{"compound": "Rh2Ir7C", "space_group": "P-3m1", "method": "DFT (r2SCAN)", "volume per atom [A^3/atom]": 13}
{"compound": "LiCuO", "space_group": "F4̄3m, No. 216", "method": "DFT (r2SCAN)", "volume per atom [A^3/atom]": 10, "experiment": "LiCuO (I4/mmm): volume 11.50 Å³/atom (diffraction)"}
{"compound": "Cu₃MgS₈", "space_group": "R3̄, No. 148", "method": "r2SCAN, from the optical spectrum", "Drude plasma frequency [eV]": 3.23}
{"compound": "LiCu₂P₂", "space_group": "I4/mmm, No. 139", "method": "DFT (r2SCAN)", "crystal density [g/cm3]": 4.61, "formation energy with respect to competing phases [meV per atom]": -20, "cohesive energy [eV/atom]": 3.61, "N(E_F) [per eV per atom]": 0.18}
{"compound": "Tl₂IBr", "space_group": "Fm3̄m, No. 225", "method": "r2SCAN+rVV10", "lowest zone-center optical phonon frequency [cm-1]": 38, "ω_max(Γ) with LO–TO splitting [cm-1]": 99, "mean polar phonon frequency [cm-1]": 38}
{"compound": "SrSnSb₂", "space_group": "P4/mmm, No. 123", "method": "r2SCAN+rVV10", "crystal density [g/cm3]": 6.52, "formation energy with respect to competing phases [meV per atom]": 151, "cohesive energy [eV/atom]": 3.23, "N(E_F) [per eV per atom]": 0.52}
{"compound": "Y₂NbO₄N", "space_group": "Pnma, No. 62", "method": "r2SCAN+rVV10", "total magnetic moment per atom [Bohr magnetons per atom]": 0.0}
{"compound": "AlRhO₃", "space_group": "R3m, No. 160", "method": "DFT (r2SCAN)", "total magnetic moment per atom [Bohr magnetons per atom]": 0.0}